Computed values

ordered PtPdGe$_{0.5}$Si$_{1.5}$ (Pm); r2SCAN; density of states within about 0.2 eV of the Fermi level: 0.229 states/eV per atom
Cu$_2$AgCo (P4/mmm), at 5 gigapascals; r2SCAN+rVV10; density of states within about 0.2 eV of the Fermi level: 0.424 states/eV per atom; mean Fermi velocity: 4.777 10⁵ m/s; spin polarisation near the Fermi level: -46.38 %; largest spin moment on one atom: 1.885 μB
RuBiO$_3$ (R3c), uniaxially strained by +1.5% along [0001], zero transverse strain; WC; density of states within about 0.2 eV of the Fermi level: 0.726 states/eV per atom
Au2AgIn (P3m1); MS2; density of states within about 0.2 eV of the Fermi level: 0.237 states/eV per atom; mean Fermi velocity: 10.48 10⁵ m/s
MoTiH (Cm), uniaxial strain ε = -1% along [001]; PBE; density of states within about 0.2 eV of the Fermi level: 0.723 states/eV per atom; mean Fermi velocity: 3.564 10⁵ m/s
PtCoO2 (R-3m), -0.75% biaxial strain in the (0001) plane; optB88-vdW (remark: doubtful); density of states within about 0.2 eV of the Fermi level: 0.192 states/eV per atom
α-Co (P6$_3$/mmc), ε$_{biax}$ = -1.6% in the (0001) plane; PBEsol; density of states within about 0.2 eV of the Fermi level: 0.838 states/eV per atom; spin polarisation near the Fermi level: -64.02 %; largest spin moment on one atom: 1.646 μB; mean in-plane stress, positive in tension: -9.610 GPa; vs lab value: unstrained Co (P63/mmc): ordered moment 1.71 μB (powder, for Co)
Pd$_5$La (P6/mmm); PBEsol; density of states within about 0.2 eV of the Fermi level: 0.841 states/eV per atom